When Pb<sub>2</sub>MgMoO<sub>6</sub> (No. 12) is calculated with PET-OMat-S (machine-learned potential), the volume is 13 Å³/atom.

We ran r2SCAN+D3(BJ)-ATM on C<sub>2</sub>N<sub>4</sub>O<sub>4</sub>S<sub>3</sub> (No. 15) and found that its volume is 15 Å³/atom. As measured, C2N4O4S3 (C2/c) has a volume of 15.61 Å³/atom (293 K, diffraction).

We ran GGA-PBEsol on Mo<sub>3</sub>Pt<sub>2</sub>NiSi<sub>3</sub> (No. 156) and found that its volume is 16 Å³/atom.

We ran SevenNet-0 (machine-learned potential) on Ta8Nb2VMo (I4/mmm) and found that its volume is 18 Å³/atom.

We ran r²SCAN on Fe<sub>2</sub>PtB<sub>2</sub> (No. 127) (remark: doubtful) and found that its volume is 10 Å³/atom.

When Cs<sub>2</sub>AlH<sub>5</sub> (No. 123) is calculated with mBEEF, the volume is 21 Å³/atom.

We ran r2SCAN+rVV10 on rhombohedral BiFeO3 (R3c) and found that its volume is 12 Å³/atom. When BiFeO3 (R3c) is measured, the volume is 12.46 Å³/atom (298 K, diffraction).

When Cu<sub>2</sub>NiSn (No. 160) is calculated with r²SCAN, the volume is 14 Å³/atom. In the lab, Cu2NiSn (Fm-3m) shows a volume of 13.26 Å³/atom (diffraction).

We ran PET-OMAD-S (machine-learned potential) on Ta<sub>4</sub>Pt<sub>5</sub>Pd (No. 123) (+4.5% uniaxial strain along [100]) and found that its volume is 16 Å³/atom.

When ordered Mg<sub>0.5</sub>Cd<sub>0.5</sub>TlF<sub>3</sub> (No. 123) (at 3 GPa) is calculated with HSE, the volume is 15 Å³/atom.

We ran r²SCAN on Ca<sub>3</sub>HfTiO<sub>7</sub> (No. 107) (at 16 GPa) and found that its volume is 12 Å³/atom.

When HfPdRuGa (No. 216) is calculated with GGA-PBEsol, the volume is 15 Å³/atom.

When CoPtNi<sub>3</sub>Al<sub>5</sub> (No. 139) is calculated with MACE-MPA-0 (machine-learned potential), the volume is 12 Å³/atom.

When NaMoIn<sub>2</sub>F<sub>6</sub> (No. 123) (P4/mmm order with 67% unlike pairs) is calculated with r²SCAN, the volume is 16 Å³/atom.

We ran MACE-MPA-0 (machine-learned potential) on BaMnSb2O8 (C2/m) and found that its volume is 16 Å³/atom.

When CuInSn (P4mm) (at 4 GPa) is calculated with r²SCAN, the volume is 20 Å³/atom.